Calculated properties

GW (G₀W₀@r²SCAN) gives Sn$_3$SiS$_4$Se$_4$ (P2/m) (on the lattice of Sn3GeS4Se4) a calculated direct gap E$_g$,dir of 1.885 eV.

r2SCAN meta-GGA predicts that CuTlS2 (P-4m2) has a formation enthalpy of -0.32 eV per atom. Measurements on CuTlS2 (I-42d) find a formation enthalpy of -98.61 kJ/mol (298 K, EMF with liquid electrolyte).

MACE-MPA-0 (machine-learned potential) gives MnAl6Pb2 (P-62m) (remark: doubtful: it relaxed to a cell whose proportions differ from the given one's by over 8%) a bulk modulus B of 56 GPa.

GGA-PBEsol gives VSi$_2$C$_3$ (Cm) a density of states within about 0.4 eV of the Fermi energy of 0.417 states/eV per atom, a spin polarization P close to the Fermi level of 33.93 %, a largest local spin magnetic moment μ$_{spin}$ of 0.749 Bohr magnetons and a relative energy vs. the Cmc21 ordering with 44% heteroatomic pairs of 12.69 meV atom⁻¹.

r²SCAN+D3(BJ) predicts that chlorothiazide form I (C$_7$H$_6$ClN$_3$O$_4$S$_2$) (+1.5% biaxial strain in the (001) plane, other dimensions held) (remark: doubtful) has an orientationally averaged effective hole mass (harmonic average) of 6.301 m_e.

LAK gives GaCo$_3$ (Fm-3m) a total magnetic moment per atom of 1.37 Bohr magnetons per atom.

HSE06 hybrid DFT predicts that CaZrSiGeO7 (P1) has a calculated direct gap E$_g$,dir of 6.513 eV.

SG4 predicts that Al$_4$CoPt$_2$Ag (Cmmm) has a density of states within about 0.2 eV of the Fermi energy of 0.367 states/eV per atom.

HSE06 hybrid DFT predicts that MgZn5S4Se2 (P3m1) (at 2 GPa) has a calculated direct gap E$_g$,dir of 2.823 eV and an orientationally averaged effective hole mass (harmonic average) of 0.458 m_e.

SevenNet-l3i5 (machine-learned potential) gives Ni$_3$CoFe$_6$ (P4mm) an isotropic shear modulus μ (Hill approximation) of 71.04 GPa, an isotropic Young's modulus in the Voigt–Reuss–Hill (VRH) scheme of 169.9 GPa, a single-crystal elastic constant C11 of 222.7 GPa, a single-crystal elastic constant C12 of 6.51 GPa, a single-crystal elastic constant C13 of 63.09 GPa and a single-crystal elastic constant C33 of 132.8 GPa.

r2SCAN meta-GGA predicts that MoHf$_2$Ge$_2$ (P4/mbm) has a calculated band gap E$_g$ of 0.00 eV.

HSE06 hybrid DFT predicts that tetragonal scheelite BVO (I4$_1$/a) (-3% uniaxial strain along [001], other dimensions held) has a calculated band gap E$_g$ of 3.25 eV.

r²SCAN+D3(BJ) gives C$_{10}$H$_8$As$_3$O$_6$Nb (C2) a calculated density of 2.373 g/cm^3, a mean NN distance of 1.296 Å, a lattice parameter a of 10.10 Å, a cell parameter along the b axis of 14.93 Å, a c of 6.479 Å and a conventional unit cell angle β of 129.1 °.

HSE06 hybrid DFT gives ordered CdSe$_{0.125}$Te$_{0.875}$ (Pmm2) a calculated direct gap E$_g$,dir of 1.375 eV.

r2SCAN meta-GGA predicts that GaBa$_2$SbO$_6$ (Fm-3m) has a formation enthalpy of -2.48 eV per atom.

HSE06 hybrid DFT predicts that Ni$_2$TiHfSi$_2$ (R3m) has a calculated band gap E$_g$ of 0.97 eV.

GGA-PBEsol predicts that CoPbNaH$_6$ (F-43m) has a formation enthalpy of -0.07 eV per atom.

r²SCAN+D4 predicts that C$_{28}$H$_{16}$N$_2$ (C2/c) (at 6 GPa) has a calculated band gap E$_g$ of 1.37 eV.

MACE-MPA-0 (machine-learned potential) predicts that Al$_2$CuRu (Imm2) has a volume of 13.7 Å3/atom.

OFR2 predicts that MoFe$_3$Nb$_2$ (R-3m) has a density of states within about 0.2 eV of the Fermi energy of 1.317 states/eV per atom.

GGA-PBEsol gives Cu3Sn (P63/mmc) (-1.2% biaxial strain in the (11-20) plane) a volume of 13.8 Å3/atom. Experiment gives unstrained Cu3Sn (Cmcm) a volume of 14.29 Å³/atom (293 K, diffraction).

HSE06+D3 predicts that COSe (R3m) (+3% biaxial strain in the (10-10) plane) has a lowest optical-branch frequency at the BZ center (negative for an imaginary mode) of 67.27 1/cm.

SCAN+rVV10 gives Ga$_4$BPAs$_4$ (Imm2) (remark: doubtful: it includes the strain energy of another functional's geometry) a formation enthalpy of -0.20 eV per atom.

GGA-PBEsol gives Cd$_4$SSe$_2$Te (I-42m) a Debye temperature from elastic constants of 182.8 K.

DFT-LDA predicts that hafnia (Pbcn) has an electron band mass of 0.95 m_e.

r²SCAN+D3(BJ) gives NbSSe (P3m1) (on the lattice of MoSSe) a calculated band gap E$_g$ of 0.00 eV.

SevenNet-0 (machine-learned potential) predicts that ZnAl4P4S (R3m) has a formation enthalpy of -0.68 eV per atom.

vdW-DF2 gives cubic pyrochlore calcium pyrotantalate a volume of 13.7 Å3/atom. In experiments on it, the volume is 12.67 Å³/atom (diffraction).

GGA-PBEsol gives Mg$_3$Cd$_3$SSe$_5$ (P3m1) an electron band mass of 0.13 m_e.

r2SCAN meta-GGA predicts that tantalum (Im-3m) has a volume of 18.0 Å3/atom. As measured, it has a volume of 18.06 Å³/atom (diffraction).

WC gives Hg3AsI3 (Pm) (remark: doubtful: the gap is so narrow that the bands may be inverted) an electron band mass of 0.05 m_e.

r²SCAN+D3(BJ) predicts that C$_4$H$_9$Cl$_2$F$_3$O$_3$PTeSb (P2$_1$/c) (remark: without LO-TO splitting) has a highest Γ-point phonon frequency of 3175 1/cm.